{"formula": "rhombohedral Ti2PdN (titanium palladium nitride)", "sg": "R-3m", "case": "(11-20) surface plane, slab thickness = 7.3 Å", "xc": "GGA-PBEsol", "calculated energy gap [eV]": 0.00}
{"formula": "monoclinic GaAlSe3 (gallium aluminum selenide)", "sg": "Cc", "xc": "sX-LDA", "calculated energy gap [eV]": 2.11}
{"formula": "PtTe5 (platinum telluride)", "case": "(100) surface slab, about 10 Å thick, with sulfur in place of the outermost tellurium", "xc": "HSE06", "calculated energy gap [eV]": 0.00}
{"formula": "orthorhombic intermetallic WRh3 (001) surface", "sg": "Pmmn", "case": "slab thickness = 9.5 Å", "xc": "HSE06", "calculated energy gap [eV]": 0.00}
{"formula": "orthorhombic CuAlSSe", "sg": "Ama2", "xc": "HSE06", "calculated energy gap [eV]": 1.29}
{"formula": "intermetallic Pt5Ag6", "case": "(100) surface slab, ~9 Å thick ({211} of the parent cubic lattice), outermost Pt replaced by Au", "xc": "GGA-PBEsol", "calculated energy gap [eV]": 0.00}
{"formula": "monoclinic ordered Ga0.4Al0.6P (100) surface", "sg": "C2", "case": "slab thickness = 4.3 Å", "xc": "GW (G₀W₀@r2SCAN)", "calculated energy gap [eV]": 2.51}
{"formula": "monoclinic ordered Ba1.5Ca0.5ZnNSb", "sg": "Pm", "xc": "WC", "calculated energy gap [eV]": 0.39}
{"formula": "BaNiZnAs2", "sg": "I-4m2", "xc": "GGA-PBEsol", "calculated energy gap [eV]": 0.00}
{"formula": "Sc2InN", "case": "(10-10) film, about 14 Å thick (on the ordered crystal's own axes), with Al for the outermost In", "xc": "HISS", "calculated energy gap [eV]": 0.00}
{"formula": "tetragonal CdSn3Te4 (cadmium tin telluride)", "sg": "P4/mmm", "case": "(110) surface plane, slab thickness = 12.4 Å", "xc": "TASK", "calculated energy gap [eV]": 0.00, "observed": "CdSn3Te4 (rock salt, Fm-3m): optical gap = 0.8 eV (film, 298 K, direct, approximate, optical transmission)"}
{"formula": "monoclinic intermetallic TaNi5 (100) surface", "sg": "C2/m", "case": "slab thickness = 15.2 Å", "xc": "r2SCAN+rVV10", "calculated energy gap [eV]": 0.00}
{"formula": "orthorhombic Sn2ZnO3 (tin zinc oxide)", "sg": "Pmmn", "xc": "HSE06+D3", "calculated energy gap [eV]": 1.55}
{"formula": "Ni3Sn-type La3Al (0001) surface", "case": "slab thickness = 8.1 Å", "xc": "r²SCAN", "calculated energy gap [eV]": 0.00, "observed": "bulk La3Al (P63/mmc): band gap = 0 eV (a metal, no gap)"}
{"formula": "La2PtAs2", "sg": "P63/mmc", "case": "(10-10) surface, 15.0 Å film", "xc": "GAM", "calculated energy gap [eV]": 0.00}
{"formula": "monoclinic ordered Cs0.2K0.8H (010) surface", "sg": "C2/m", "case": "slab thickness = 8.1 Å", "xc": "HSEsol", "calculated energy gap [eV]": 3.21}
{"formula": "monoclinic intermetallic Y2RhSn (100) surface", "sg": "P21/m", "case": "slab thickness = 5.8 Å", "xc": "HISS", "calculated energy gap [eV]": 0.00}
{"formula": "orthorhombic moly disilicide (MoSi2)", "sg": "Pnma", "case": "(001) surface plane, slab thickness = 12.5 Å", "xc": "HSE06", "calculated energy gap [eV]": 0.00}
{"formula": "Sr2MgZn", "sg": "Fm-3m", "case": "(110) surface, 11.2 Å film", "xc": "HSE06", "calculated energy gap [eV]": 0.00}
{"formula": "orthorhombic Sr2Pd2Au2As2BiSb", "sg": "Imma", "xc": "HSEsol", "calculated energy gap [eV]": 0.00}
{"formula": "Ta2WAu", "sg": "Ama2", "xc": "GGA-PBEsol", "calculated energy gap [eV]": 0.00}
{"formula": "trigonal LaMnSbO6", "sg": "P312", "xc": "vdW-DF-cx", "calculated energy gap [eV]": 1.41}
{"formula": "rhombohedral MgTiN2 (magnesium titanium nitride)", "sg": "R-3m", "xc": "HISS", "calculated energy gap [eV]": 1.81}
{"formula": "Pd3Te", "case": "(110) film, about 14 Å thick", "xc": "HSE06", "calculated energy gap [eV]": 0.00}
{"formula": "InAl2P3", "sg": "Cc", "case": "(010) surface, 17.8 Å film", "xc": "HSE06", "calculated energy gap [eV]": 1.96}
{"formula": "monoclinic Ta2WS5Se", "sg": "Cm", "case": "freestanding sheet, number of layers: 1", "xc": "HSE06+D3(BJ)", "calculated energy gap [eV]": 0.00}
{"formula": "monoclinic GaAl2N3 (gallium aluminum nitride)", "sg": "C2/m", "case": "(100) surface plane, slab thickness = 18.5 Å", "xc": "GGA-PBEsol", "calculated energy gap [eV]": 1.76, "observed": "GaAl2N3 (alloy, P63mc): band gap = 4.87 eV (film, optical transmittance and reflectance)"}
{"formula": "tetragonal Ag2InBS4 (100) surface", "sg": "I-4", "case": "slab thickness = 13.9 Å", "xc": "r2SCAN+D4", "calculated energy gap [eV]": 1.57}
{"formula": "tetragonal intermetallic Fe2Pt3Ni (110) surface", "sg": "P4/mmm", "case": "slab thickness = 5.7 Å", "xc": "HSE06", "calculated energy gap [eV]": 0.00}
{"formula": "tetragonal SrPdSi3 (strontium palladium silicide)", "sg": "I4mm", "case": "(100) surface plane, slab thickness = 4.3 Å", "xc": "HSE06", "calculated energy gap [eV]": 0.00}
{"formula": "rhombohedral CrNbCN", "sg": "R3m", "xc": "HSE06", "calculated energy gap [eV]": 0.00}
{"formula": "rhombohedral BaGe7As12", "sg": "R-3", "xc": "HSE06", "calculated energy gap [eV]": 1.24}